Y2(SO4)3 (Pbcn): calculated and measured properties

### Volume
| source | value | notes |
|---|---|---|
| r²SCAN | 16.28 Å³/atom | calculated |
| measured | 15.91 Å³/atom | diffraction |